First-principles data

DFT-PBEsol predicts that a (110)-oriented surface of TiMnFeCo (space group F-43m) (4.0 Å film) (remark: doubtful) has a mean density of states in a window of roughly ±0.2 eV centred on E_F of 1.176 states/eV per atom, a spin polarisation near the Fermi level of 8.65 % and a largest local spin magnetic moment μ_spin of 2.702 μ_B. DFT-r2SCAN gives the neutral V(O) defect (next to 2 Ta) in K3Ta2PbO9 (space group P-3m1) (30-atom cell) a mean density of states in a window of roughly ±0.4 eV centred on E_F of 0.000 states/eV per atom. DFT-HSE06 gives Br substituting for S in Ag2CdSnS2Se2 (space group Fmm2) (1 in 8) (remark: doubtful: it includes the strain energy of another functional's geometry) a substitutional energy of 0.52 eV. DFT-HSE06 predicts that RhNi2Al3 (space group P4/mmm) has a mean density of states in a window of roughly ±0.2 eV centred on E_F of 0.278 states/eV per atom. DFT-HSE06 predicts that a (100)-oriented surface of iridium monoboride (space group P4/nmm) (12.8 Å film) has a work function φ of 5.03 eV. DFT (LDA) predicts that a (100)-oriented surface of Na2TlPS4 (space group I-42m) (14.1 Å film) has an electron affinity (EA) of 3.56 eV. DFT-HSE06 gives a (100)-oriented surface of CsK2AsO4 (space group I-42m) (9.6 Å film) an ionization energy of 6.21 eV. DFT-PBEsol gives a (010)-oriented surface of ZrPt4Pd (space group Cmcm) (17.8 Å film) a work function φ of 4.78 eV. SevenNet-l3i5 (machine-learned potential) predicts that CsY2TlSe4 (space group P-6m2) has a second-order elastic constant C44 of 15.31 GPa, a Hill-averaged Poisson ratio of 0.291, a polycrystalline longitudinal sound velocity of 3.280 km/s, a transverse acoustic velocity v_T in polycrystalline form of 1.781 km/s and a Debye temperature from elastic constants of 187.5 K. RS-DDH gives α-PbO2-type tin(IV) oxide (space group Pbcn) a calculated largest energy gap near the Fermi level of 3.863 eV and a calculated highest occupied to lowest unoccupied eigenvalue gap of 3.863 eV. As measured, SnO2 (Pbcn) has a band gap of 3.74 eV (film, optical transmission). vdW-DF-cx predicts that the neutral V(S) defect (site 3 of 10) in Hf2ZrSn2S10 (space group Cm) (30-atom cell) has a calculated highest occupied to lowest unoccupied eigenvalue gap of 0.000 eV. DFT-HSE06 gives the neutral V(Y) defect in AuCu3-type YPd3 (32-atom cell, Pd-rich) (remark: doubtful: it includes the strain energy of another functional's geometry) an E_form of 1.65 eV. DFT-PBEsol gives Pd9Ni2Te (space group P4/mmm) a mean density of states in a window of roughly ±0.4 eV centred on E_F of 1.339 states/eV per atom, a spin polarisation near the Fermi level of -29.03 % and a largest local spin magnetic moment μ_spin of 0.702 μ_B. DFT-HSE06 predicts that a (100)-oriented surface of Ca2CdSbBi (space group Cmc2_1) (9.3 Å film) has a calculated band gap E_g of 0.71 eV. r2SCAN+SOC gives a (100)-oriented surface of Ti2Pt2In (space group P4/mbm) (3.7 Å film) a mean density of states in a window of roughly ±0.2 eV centred on E_F of 1.413 states/eV per atom. EV93 gives the Bi(Si) defect in Ba2CuSi2O7 (space group P-42_1m) (1 in 8) a total magnetization of the cell of 4.996 μ_B and a largest local spin magnetic moment μ_spin of 0.661 μ_B. DFT-HSE06 predicts that a neutral Pd vacancy (next to 2 Ga, 2 Ge and 7 Pd) in Pd8Ga2Ge (space group Immm) (33-atom cell, from the pure elements) (remark: doubtful: it includes the strain energy of another functional's geometry) has an E_form of 0.75 eV. DFT-HSE06 predicts that Mo substituting for Zr in Zr3O (space group P6322) (1 in 18) has a substitutional energy of 1.76 eV. DFT-r2SCAN gives Re substituting for Pb in galena (PbS) (space group Fm-3m) (1 in 16) a calculated highest occupied to lowest unoccupied eigenvalue gap of 0.000 eV. r2SCAN+D3(BJ) gives WSSe (space group Pm) an electron effective mass m* of 0.53 m₀. r2SCAN+SOC predicts that a (10-10)-oriented surface of Y3PtAu2In3 (space group P-62m) (6.6 Å film) has a work function φ of 3.37 eV. DFT-HSE06 gives the Zn(Hg) defect in Hg2As3Br (space group C2/c) (1 in 12) (remark: doubtful: it includes the strain energy of another functional's geometry) a substitutional energy of -0.51 eV. DFT-r2SCAN gives the As(Ge) defect (site 1 of 3) in Ca2Pt3AuGe4 (space group C222) (1 in 12) an a-axis length of 6.218 angstrom, a b-axis length of 6.203 angstrom, a c lattice constant of 9.989 angstrom, an average bond length at the dopant site (4 nearest neighbors) of 2.532 angstrom and a relative change in mean atomic volume of 0.365 %. optPBE-vdW gives the neutral Ti(W) defect in Ti5WRu4 (space group P4/mmm) (40-atom cell) a mean density of states in a window of roughly ±0.4 eV centred on E_F of 0.539 states/eV per atom. DFT-r2SCAN predicts that a (11-20)-oriented surface of CaZnGe (space group P6_3/mmc) (6.4 Å film) has a mean nearest-neighbour (NN) spacing of 2.635 angstrom, a height difference between the highest and lowest nuclei in the film of 4.663 angstrom and a minimum interatomic distance of 2.391 angstrom. MACE-MPA-0+D3(BJ) (machine-learned potential) gives ordered Cd0.8Hg0.2Se0.2Te0.8 (space group Imm2) a modulus of rigidity (Hill average) of 11.35 GPa, a Hill-averaged Young's modulus of 31.04 GPa, a Hill-averaged Poisson ratio of 0.367, a polycrystalline longitudinal sound velocity of 2.987 km/s, a transverse acoustic velocity v_T in polycrystalline form of 1.367 km/s and a Debye temperature from elastic constants of 141.7 K. HISS+SOC gives a (100)-oriented surface of ordered InP0.6Sb0.4 (space group C2) (9.7 Å film) (remark: doubtful: it includes the strain energy of another functional's geometry) a specific surface energy of 0.85 J/m^2. DFT-PBEsol predicts that a (001)-oriented surface of ScIrAl2 (space group Cmcm) (7.0 Å film) has a work function φ of 3.99 eV. DFT (LDA) gives the Sc(Ba) defect in BaTaSe3 (space group P6_3/mmc) (1 in 6) (remark: doubtful: it includes the strain energy of another functional's geometry) a substitutional energy of 2.54 eV. DFT-HSE06 gives the W(Sc) defect (12-fold site) in Sc5Pd4Si6 (space group C2/m) (1 in 10) a mean density of states in a window of roughly ±0.4 eV centred on E_F of 0.297 states/eV per atom. PET-OMat-S (machine-learned potential) predicts that VCrRuGa (space group F-43m) has a volume of 13.5 A^3/atom. DFT (LDA) predicts that ordered YTe0.25S0.75 (space group Cmmm) has a mean density of states in a window of roughly ±0.4 eV centred on E_F of 0.393 states/eV per atom.